ordered Mg0.2Zn0.8O (R3m); SevenNet-l3i5 (machine-learned potential); shear modulus (Hill average) 40.63 GPa; Young's modulus (Hill average) 110.4 GPa; elastic constant C11 203.0 GPa; elastic constant C12 101.7 GPa; elastic constant C13 85.53 GPa; elastic constant C33 217.6 GPa
LiMgN (lithium magnesium nitride) (P42/mmc), (101) facet, 11.5 Å thick film; HSE06@PBE; calculated smallest direct gap 2.240 eV [measured: bulk LiMgN (alloy, Fm-3m): band gap = 3.3 eV]
HfNbC2 (Pmmn), (010) surface, 9.1 Å film; GGA-PBE; mean distance to the nearest neighbour 2.197 Å; distance between the film's outermost nuclei 6.910 Å; shortest distance between two atoms 2.074 Å
Al6 In1 P7 (Cm); PBEsol0; calculated widest gap near the Fermi level 2.327 eV; calculated gap between filled and empty levels 2.327 eV
Al2CO (Ima2), As substituting for O (site 2 of 2), 1 in 8; r²SCAN; calculated gap between filled and empty levels 0.000 eV
Bi2O2Se (I4/mmm), (101) surface, 7.5 Å film; LDA (remark: doubtful: it includes the strain energy of another functional's geometry); surface energy 0.6 J/m²
Mo1 S1 Se1 (Cm), two-dimensional crystal, layer count 2; HSE06@PBE; calculated smallest direct gap 2.032 eV
Cd1 Hg1 S5 Zn3 (R3m); GGA-PBEsol; hole mass (harmonic mean over directions) 0.389 m_e; shear modulus (Hill average) 23.63 GPa; Young's modulus (Hill average) 63.62 GPa; elastic constant C11 99.15 GPa; elastic constant C12 53.06 GPa
ordered Hf0.5Ti0.5Si2 (Amm2); PET-MAD-S 1.6 (machine-learned potential); volume 15 Å³ per atom
C1 N2 Nb3 (C2/m); PET-OMat-S (machine-learned potential); lowest optical phonon at the zone centre (negative if imaginary) 104.6 cm⁻¹
Al4 Co3 Ru1 (P4/mmm), neutral Co on the Al site (CoAl) (14-fold site), 32-atom supercell, referenced to the pure elements; PET-OMat-S (machine-learned potential); formation energy 1.7 eV
Pt1 S1 Se5 Sn2 (Cm), two-dimensional crystal, 1-layer; HSE06 (remark: doubtful); ionization potential 6.6 eV
MgZnCl4 (C2/m); PBE+D3(BJ); lowest optical phonon at the zone centre (negative if imaginary) 92.78 cm⁻¹; mean electronic relative permittivity 3.215; long-wavelength refractive index (mean over directions) 1.793
AgAlO2 (silver aluminium oxide) (P63/mmc); MACE-MPA-0 (machine-learned potential); formation energy -2.1 eV per atom
Al5 Co2 (C2/m); WC; density of states within about 0.2 eV of the Fermi level 0.388 states/eV per atom
ordered InP0.5Sb0.5 (R3m), (11-20) facet, 4.4 Å thick film; GGA-PBE; electron affinity 3.4 eV